Calculated properties

Crystal; Space group; System; experiment; Theory; Remark; Volume [A^3/atom]
rock-salt lead selenide; -; at a pressure of 2 GPa; PbSe (Fm-3m) at ambient pressure: volume = 28.45 Å³/atom (120 K, diffraction); GFN1-xTB (tight binding); -; 25.5
Ti₃Mo₃Al₂C₄; P3̄m1; at a pressure of 12 GPa; -; PET-OMat-S (machine-learned potential); -; 11.9
FePt₂Ni₄; R3̄m; (0001) plane strained biaxially by -1.6%; -; EAM (force field); -; 11.7
CuCdInO₃; P3m1; at a pressure of 15 GPa; -; DFT-r2SCAN; -; 11.2
HfCoNiSi₂; F222; F222-ordered; -; SevenNet-0 (machine-learned potential); -; 13.5
Cs₂HgS₂; Pbam; -; -; PET-MAD-S 1.6+D3(BJ) (machine-learned potential); -; 36.4
wurtzite ZnS; P63mc; -; volume = 19.81 Å³/atom (diffraction); SCAN; -; 19.3
KInClBr; P4mm; (100) plane strained biaxially by +1%; -; MACE-MPA-0 (machine-learned potential); -; 31.5
SbAlO₃; P4mm; at a pressure of 2 GPa; -; rev-vdW-DF2; -; 11.3
PdNiGe2; Pmn21; -; -; DFT-r2SCAN; -; 14.8
CsCl-type YZn; -; -; volume = 22.56 Å³/atom (diffraction); PET-MAD-S 1.6 (machine-learned potential); -; 22.7
rock-salt HfC; Fm-3m; -1% biaxial strain in the (001) plane; -; PET-OMAD-S (machine-learned potential); -; 12.0
Dy₃Fe₄Ni₉B₂; P6/mmm; -; -; DFT-PBE; -; 13.1
Na₂Ba₂H₃F₃; P4̄m2; at a pressure of 12 GPa; -; PET-OMat-S (machine-learned potential); -; 13.0
MgCd2Se3; P63mc; -; -; DFT-PBE; -; 28.9
AlB₅N₆; Amm2; -; -; GFN1-xTB (tight binding); doubtful: it relaxed to a cell whose proportions differ from the given one's by over 8%; 10.9
Lu₂AsPO₈; I4̄m2; (100) plane strained biaxially by +0.8%; -; SevenNet-0+D3(BJ) (machine-learned potential); -; 12.1
ScTlSe₂; R3̄m; -; -; DFT-PBE; -; 26.8
wurtzite zinc oxide; -; -; volume = 11.80 Å³/atom (diffraction); DFT-PBE; -; 12.5
rock-salt cadmium sulfide; Fm3̄m; -; CdS (F-43m): volume = 24.81 Å³/atom (diffraction); rev-vdW-DF2; -; 20.4
DyFePt4; P-6m2; -; -; PET-OMat-S (machine-learned potential); -; 17.8
palmierite-type strontium orthovanadate; -; -; volume = 14.10 Å³/atom (diffraction); DFT-PBEsol; -; 13.8
HfZrCrN3; P3m1; +1.5% uniaxial strain along [1-100]; -; DFT-PBEsol; -; 10.5
cubic tungsten trioxide; -; -; WO3 (P21/c): volume = 13.24 Å³/atom (diffraction); WC; -; 13.8